crystal  space group  system  theory  remark  result  observed
Al2O3  P-4m2  -  r²SCAN  -  mean atomic volume 10 Å^3/atom  Al2O3 (R-3c): volume = 8.48 Å³/atom (diffraction)
TaNb  Cmmm  -  GGA-PBE  -  formation energy per atom 0.0 eV atom⁻¹  -
Ta5HfN6  P-62m  -  r²SCAN  doubtful  average Hf-site bond length (3 nearest neighbors) 2.094 angstrom  -
LiNbO3  C2/m  -  GGA-PBEsol  doubtful: it includes the strain energy of another functional's geometry  total energy with respect to the R-3c structure 26.35 meV atom⁻¹  -
BaCaZr2O6  Pm  -  MACE-MPA-0 (machine-learned potential)  -  mean atomic volume 15 Å^3/atom  -
orthorhombic TiNiSi  -  ε_biax = -1.5% in the (001) plane  WC  -  calculated bandgap energy 0.0 eV  -
BaSrZr2O6  Amm2  +0.5% [001] uniaxial strain  rigid-ion Morse (force field)  doubtful  E(ε) − E(0) 0.263 meV atom⁻¹; uniaxial stress (tension positive) 1.145 GPa  -
AuCu3O2  R-3m  -  MACE-MPA-0 (machine-learned potential)  -  C44 2.01 GPa; isotropic Poisson ratio (VRH) 0.475; speed of sound (longitudinal, polycrystalline) 3.414 km s⁻¹; speed of sound (shear waves, polycrystal) 0.747 km s⁻¹; elastic Debye temperature θD 104.8 K  -